Computed values

DFT (r2SCAN) predicts that Cu4TiGeS6 (Cm) has a V/N of 18.4 A^3/atom. DFT (r2SCAN) gives Mn3Fe3Ge2 (#59) (2/2 SL) a magnetic moment of 1.72 μB per atom. OFR2 gives Mo3Cd (#223) (remark: doubtful: it includes the strain energy of another functional's geometry) a formation energy per atom of 0.34 eV/atom. hybrid DFT (HSE06) gives Nb6TlIn (Pm-3) (1 + 1 superlattice) a near-Fermi-level density of states (DOS, window half-width ≈ 0.4 eV) of 0.983 states/eV per atom. DFT (r2SCAN) predicts that Ta2Nb2FePt (#65) (2/2 SL) has a formation energy per atom of -0.19 eV/atom. DFT (PBEsol) gives V2FeRu (#51) (4/4 SL) a formation energy per atom of -0.19 eV/atom. HISS predicts that Fe2Co4ZnSi (#123) (1/1 SL) has a magnetic moment of 1.38 μB per atom. WC gives inverse Heusler Fe2NiGa a calculated Eg of 0.00 eV. DFT (r2SCAN) gives Cd3Zn3Se2Te4 (#6) an electron effective mass m* of 0.11 m_0. DFT (PBEsol) gives CsKAgF5 (Pmmm) (3 + 3 superlattice) a formation energy per atom of -1.97 eV/atom. AM05 gives AlB2-type titanium diboride a near-Fermi-level density of states (DOS, window half-width ≈ 0.4 eV) of 0.137 states/eV per atom. AM05 gives ZrMnGaC (#187) a magnetic moment of 0.31 μB per atom. DFT (r2SCAN) predicts that Cu6InSn (#129) (2/2 SL) has a formation energy per atom of 0.04 eV/atom. hybrid DFT (HSE06) predicts that Ti2W2Co2CuAg (Pm) (1 + 1 superlattice) (remark: doubtful: it includes the strain energy of another functional's geometry) has a formation energy per atom of 0.35 eV/atom. revTPSS predicts that MgPtGa (#194) has a V/N of 15.9 A^3/atom. DFT (PBEsol) predicts that MnFeCo6Ga4 (#65) (2/2 SL) has a near-Fermi-level density of states (DOS, window half-width ≈ 0.4 eV) of 0.639 states/eV per atom, a spin polarisation of the electronic states near the Fermi level of 19.48 % and a largest local magnetic moment (spin contribution) of 2.807 Bohr magnetons. DFT (PBEsol) gives alpha-AgGaO2 (R-3m) a V/N of 11.9 A^3/atom. In experiments on AgGaO2 (Pna21), the volume is 13.59 Å³/atom (293 K, diffraction). SevenNet-0 (machine-learned potential) gives LiLuPdGe (#216) a V/N of 16.7 A^3/atom. PET-OMat-S (machine-learned potential) gives BaSrSb4 (#6) (1/1 SL) a bulk modulus K of 29 GPa. rev-vdW-DF2 gives ZrSnPt2S2Se6 (#6) (2/2 SL) a formation energy per atom of -0.64 eV/atom. DFT (r2SCAN) predicts that Ti6GeSb (#12) (2/2 SL) has a near-Fermi-level density of states (DOS, window half-width ≈ 0.4 eV) of 0.928 states/eV per atom. DFT (r2SCAN) predicts that Rb2ZrI3Br3 (#160) (1/1 SL) has a formation energy per atom of -1.77 eV/atom. DFT (r2SCAN) gives MgAl2Se2S2 (#5) (1/1 SL) an electron effective mass m* of 0.44 m_0. DFT (PBEsol) gives YTiGe (#129) a mass per unit volume of 5.700 g/cm^3, an average nearest-neighbor distance of 2.795 angstrom, a lattice constant a of 4.011 angstrom, a cell parameter along the c axis of 7.586 angstrom and an average nearest-neighbor distance around Y (CN = 9) of 3.115 angstrom. When it is measured, a = 4.049, c = 7.63 Å (diffraction).